DFT results

Within MACE-MPA-0 (machine-learned potential), Ta3Nb3In2 (I4mm, no. 107) is found to have a bulk modulus B_0 of 143 GPa. Within CHGNet 0.3.0 (machine-learned potential), alpha-tantalum is found to have a bulk modulus B_0 of 195 GPa. Experimentally, it has a bulk modulus of 200 GPa. Within LDA, RuIrO4 (Pmn21) (+2.4% biaxial strain in the (001) plane) is found to have a V/N of 10 Å3/atom. 2H-tantalum disulfide was studied in r²SCAN+D3(BJ), where its length of lattice vector a equals 3.319 angstrom, its c-axis length equals 12.10 angstrom, its theoretical density equals 7.049 g/cm^3, its mean nearest-neighbour distance equals 2.466 angstrom, its distance from sulfur to the closest atom in its first coordination shell equals 2.466 angstrom and its longest S–X distance (X = first-shell neighbor) equals 2.466 angstrom. As measured, it has a = 3.316 Å (2H (C27)) and a density of 6.86 g/cm³ (hexagonal). Within RPA@r²SCAN, W2AlPt (Pmmm, no. 47) is found to have a ΔH_f of -0.1 eV per atom. orthorhombic perovskite SZO (Pnma, no. 62) (+1% biaxial strain in the (100) plane) was studied in r2SCAN, where its V/N equals 14 Å3/atom. When unstrained SrZrO3 (Pnma) is measured, the volume is 13.79 Å³/atom (diffraction). Within TPSS, Ir2Si (Fm-3m, no. 225) is found to have an average DOS within approximately ±0.2 eV of the Fermi level of 0.827 states/eV per atom and a mean carrier speed at the Fermi energy of 6.476 10⁵ m/s. ScTiP2 (R-3m, no. 166) was studied in N12, where its average DOS within approximately ±0.2 eV of the Fermi level equals 0.491 states/eV per atom and its mean carrier speed at the Fermi energy equals 4.444 10⁵ m/s.